Simulation summary

Formula, Space group, System, experiment, Method, Result
TiNiP8, P-31c, "wavelength: 633, thickness: 10", -, "PBEsol, from the optical spectrum", "ωp,intra 3.11 eV"
Zr4CN3, "P4/mmm, tetragonal", -, -, r2SCAN, heat of formation -1.7 eV/atom
Li4WO5, "P-1, triclinic", -, -, r2SCAN+U, heat of formation -2.4 eV/atom
NaAgTe, "P4/nmm, tetragonal", -, -, "a learned potential, Reuss's bound at 300 K, on a structure that the potential relaxed and DFT didn't", "KR (300 K, MLIP) 29.9 GPa"
La3PdBr3, "I4132, cubic", -, -, "a learned potential, quasi-harmonic to first order, on a structure that the potential relaxed and DFT didn't", "orientationally averaged coefficient of linear thermal expansion α at 300 K from a machine-learned interatomic potential 12.8 ppm/K; average coefficient of linear thermal expansion between 300 and 1000 K from a machine-learned interatomic potential 13.0 ppm/K; mean Grüneisen constant at 300 K using a machine-learned force field 0.95; thermal pressure coefficient at 300 K from a machine-learning potential 1.22 MPa/K; linear thermal expansion coefficient along the a axis at 300 K from a machine-learning potential 12.8 ppm/K; αb (300 K, MLIP) 12.8 ppm/K"
Sc2InC MAX phase, -, -, -, r2SCAN, width of the hyperbolic energy window 0.33 eV; CIELAB chroma 9; CIE 1976 lightness (L*) 75; red–green coordinate a* 0.00; color coordinate b* 9; minimum plasma frequency over polarization directions 0.66 eV
CaB3C3, P-62m, -, -, PBEsol, crystallographic density Dx 2.18 g/cm3; density of states at the Fermi energy 0.28 per eV per atom
Ruddlesden–Popper Sr3Ti2O7, "I4/mmm, tetragonal", -, "static permittivity 57.9 (ceramic, at 2.5 GHz)", r2SCAN, static relative permittivity 133
Bi2GeTe4, "P-3m1, trigonal", -, "Bi2GeTe4 (alloy, R-3m): band gap 0.18 eV (10 K, photon-energy-dependent ARPES)", HSE06, calculated Eg^dir 1.36 eV
PoS2, "R-3m, rhombohedral", -, -, r2SCAN+D4, heat of formation -0.1 eV/atom
Ti4Mo3Zn, "Im-3m, cubic", -, -, r2SCAN, crystallographic density Dx 7.28 g/cm3; cohesion energy 4.72 eV/atom; density of states at the Fermi energy 1.11 per eV per atom
KBa2Ge2Cl, Cmmm, -, -, PBEsol, ρph(300 K) along the most conductive axis 36.29 uOhm cm; maximum-to-minimum directional resistivity ratio 19.19; Ziman resistivity ρe-ph at T = 77 K 13.12 uOhm cm; phonon-limited TCR at 300 K 0.35 % per K; Drude transport lifetime τtr at T = 300 K 18.1 fs; ħω_p (PBEsol) 1.99 eV
K2HgO2, "I4/mmm, tetragonal", -, -, HSE06, magnetization M 0.0 μ_B/atom
K2Al2Sb2O7, P-3m1, -, -, r2SCAN, highest hole effective mass in any crystal direction 7.91 m_e; energy separation between the highest and second-highest valence bands at the VBM k-point 0.38 eV; minimum same-k energy spacing from the lowest conduction band to the next near the conduction band minimum 1.35 eV; minimum VB1–VB2 splitting over states near the VBM 0.26 eV
RhPdPb4, "I422, tetragonal", -, -, r2SCAN, "Drude plasma frequency calculated with r2SCAN 4.49 eV; 300 K resistivity of 8-nm-wide square nanowires calculated with the r²SCAN functional 56.8 uOhm cm; r2SCAN electron-phonon resistivity at 77 K in the Ziman approximation 10.33 uOhm cm; temperature coefficient of resistivity (TCR) due to electron-phonon scattering at 300 K, calculated with r2SCAN 0.34 % per K; τ_Drude (300 K, r2SCAN) 5.3 fs; ratio of the largest to the smallest principal resistivity calculated with r2SCAN 1.51"
Rb2NbOCl5, "Pc, monoclinic", -, -, r2SCAN, mean atomic volume 28 A^3/atom